Calculations on SnGeSiO6 [P2] with SevenNet-l3i5 (machine-learned potential) yield a cell volume per atom of 17.6 Å³ per atom.
Calculations on monoclinic Sr₂HfSnO₆ [C2/m, #12] (at 1.5 GPa) with PET-OMat-S (machine-learned potential) yield a cell volume per atom of 13.7 Å³ per atom.
Calculations on monoclinic Ti₃SiO₈ [C2/m, #12] with SevenNet-0 (machine-learned potential) yield a cell volume per atom of 10.0 Å³ per atom.
Calculations on cubic Co (cobalt) [Fm-3m, #225] (no spin) with PBEsol yield a cell volume per atom of 9.9 Å³ per atom. As measured, Co (Fm-3m) has a volume of 11.13 Å³/atom (291 K, diffraction).
Calculations on 1T-hafnium diselenide [P-3m1, #164] with rVV10 yield a cell volume per atom of 25.8 Å³ per atom.
Calculations on rhombohedral CuSbS₂ (copper antimony disulfide) [R3m, #160] with PBEsol yield a cell volume per atom of 21.2 Å³ per atom. In experiments on CuSbS2 (Pnma), the volume is 20.69 Å³/atom (diffraction).
With PET-OMat-S (machine-learned potential), we obtain for rhombohedral ScAlO₃ (scandium aluminate) [R-3c, #167] (at 15 GPa) a cell volume per atom of 9.1 Å³ per atom. In the lab, ScAlO3 (Pnma) at ambient pressure shows a volume of 9.30 Å³/atom (293 K, diffraction).
Calculations on cubic LaFe₄P₁₂ [Im-3, #204] (+0.75% biaxial strain in the (001) plane) with MACE-MPA-0 (machine-learned potential) yield a cell volume per atom of 14.3 Å³ per atom. Measurements on unstrained LaFe4P12 (Im-3) find a volume of 14.13 Å³/atom (diffraction).
With PBE, we obtain for cubic MoCo₂ [Fd-3m, #227] a cell volume per atom of 12.2 Å³ per atom.
With PBE, we obtain for Sr3CaF8 [Pm-3m] a cell volume per atom of 16.0 Å³ per atom.
With PBE+U, we obtain for Ag3NiB2O6 [P21/c] a cell volume per atom of 11.9 Å³ per atom.
Calculations on tetragonal HfTiS₄ [P-4m2, #115] (at 12 GPa) with PET-MAD-S 1.6 (machine-learned potential) yield a cell volume per atom of 17.6 Å³ per atom.
With PET-OMat-S (machine-learned potential), we obtain for trigonal CdZnS₂ [P3m1, #156] (-0.5% biaxial strain in the (0001) plane) a cell volume per atom of 22.9 Å³ per atom.
Calculations on rhombohedral Bi₄S₃Te₃ [R3m, #160] with r2SCAN+rVV10 yield a cell volume per atom of 30.3 Å³ per atom.
With r²SCAN, we obtain for Al2TeS [Fmmm] a cell volume per atom of 25.7 Å³ per atom.
Calculations on CoFe [R-3m] (+1.5% uniaxial strain along [0001]) with PBEsol yield a cell volume per atom of 10.9 Å³ per atom. Experiment gives unstrained CoFe (Pm-3m) a volume of 11.66 Å³/atom (diffraction).
Calculations on rhombohedral Ga₅P₂As₃ [R3m, #160] (+0.75% uniaxial strain along [11-20]) with PET-OMAD-S+D3(BJ) (machine-learned potential) yield a cell volume per atom of 21.1 Å³ per atom.
With MACE-MPA-0 (machine-learned potential), we obtain for orthorhombic TiNbAl₄ [Amm2, #38] a cell volume per atom of 15.9 Å³ per atom.
With AM05, we obtain for zinc-blende ZnO a cell volume per atom of 11.8 Å³ per atom. Experimentally, ZnO (P63mc) has a volume of 11.80 Å³/atom (diffraction).
Calculations on orthorhombic WMoO₆ [Cmcm, #63] (-3% biaxial strain in the (001) plane) with SevenNet-l3i5 (machine-learned potential) yield a cell volume per atom of 13.9 Å³ per atom.
Calculations on hexagonal TaMoS₄ [P-6m2, #187] with PBE+D3(BJ) yield a cell volume per atom of 18.0 Å³ per atom.
With PET-OMAD-S (machine-learned potential), we obtain for trigonal GaScN₂ [P3m1, #156] a cell volume per atom of 12.8 Å³ per atom.
Calculations on orthorhombic CdSb₂ [Pna2₁, #33] with r²SCAN yield a cell volume per atom of 36.0 Å³ per atom.
Calculations on CuAu-ordered Ga₂PAs with PBE yield a cell volume per atom of 22.2 Å³ per atom.